{"compound": "Na₂Zn₃S₄", "space_group": "Ibam", "method": "r2SCAN+rVV10", "volume [Å³ per atom]": 20}
{"compound": "IrAs", "space_group": "F4̄3m", "method": "r2SCAN+rVV10", "density [g/cm³]": 10.96, "cohesive energy [eV/atom]": 5.31, "states at Fermi level [per eV per atom]": 0.521}
{"compound": "MnTi4N5", "space_group": "I4/m", "method": "r2SCAN", "energy of formation [eV per atom]": -1.7}
{"compound": "thallium lead iodide", "space_group": "Cmcm", "method": "HSE06", "calculated band gap [eV]": 2.8, "lab value": "band gap = 2.25 eV (single crystal)"}
{"compound": "NaClO₄·H₂O", "space_group": "C2/c", "method": "r2SCAN+rVV10", "net moment [μB per atom]": 0.0}
{"compound": "CrRuBr3Cl3", "space_group": "R3", "method": "r2SCAN+U", "volume [Å³ per atom]": 26}
{"compound": "lutetium oxyhydroxide", "space_group": "P2₁/m", "method": "HSE06", "calculated band gap [eV]": 5.6}
{"compound": "Ta5Ge3C", "space_group": "P63/mcm", "method": "r2SCAN", "net moment [μB per atom]": 0.0}
{"compound": "Pb3Eu2Te5", "space_group": "I4/mmm", "method": "r2SCAN+rVV10", "energy of formation [eV per atom]": -1.1}
{"compound": "osmium tetrafluoride", "space_group": "Fdd2", "method": "r2SCAN+rVV10", "remark": "the magnetic order is undecided", "net moment [μB per atom]": 0.4}
{"compound": "Na3Ni2AlO6", "space_group": "C2", "method": "r2SCAN+U", "volume [Å³ per atom]": 10}
{"compound": "CaUAs₂", "space_group": "R3̄m", "method": "r2SCAN", "volume [Å³ per atom]": 26}
{"compound": "ZrRh₆Si₄", "space_group": "P6̄m2", "method": "r2SCAN", "net moment [μB per atom]": 0.0}
{"compound": "TlSe-type KInS₂", "space_group": "I4/mcm", "method": "r2SCAN+rVV10", "energy of formation [eV per atom]": -1.2}
{"compound": "Rb₂MgBeF₆", "space_group": "Fm3̄m", "method": "r2SCAN", "volume [Å³ per atom]": 12}
{"compound": "Na₂ZnH₄", "space_group": "Cmcm", "method": "HSE06", "calculated band gap [eV]": 4.2}
{"compound": "RbNaPb₂Se₃", "space_group": "P1̄", "method": "HSE06", "calculated band gap [eV]": 1.7}
{"compound": "RbRuO₃", "space_group": "R3̄", "method": "r2SCAN", "energy of formation [eV per atom]": -1.3}
{"compound": "Hf₃Os₂Ge₃", "space_group": "Cmcm", "method": "r2SCAN", "volume [Å³ per atom]": 17}
{"compound": "NiMn₂PtO₆", "space_group": "Cmmm", "method": "r2SCAN+U", "largest atomic moment [μB]": 2.89, "magnetisation [T]": 0.49, "size of the spin polarisation at Fermi level [%]": 82, "lead of parallel spins over the best other order [meV per magnetic atom]": -10}
{"compound": "lithium tetrafluoroaurate", "space_group": "C2/m", "method": "r2SCAN", "energy of formation [eV per atom]": -1.9}
{"compound": "barium indium tantalate", "space_group": "P4/mmm", "method": "r2SCAN", "calculated least direct gap [eV]": 2.41}
{"compound": "Na₈Fe₂Bi₇As₂", "space_group": "I4/mmm", "method": "r2SCAN", "volume [Å³ per atom]": 26}
{"compound": "zinc aluminum telluride", "space_group": "C2/m", "method": "r2SCAN", "electronic permittivity by r2SCAN": 6.81}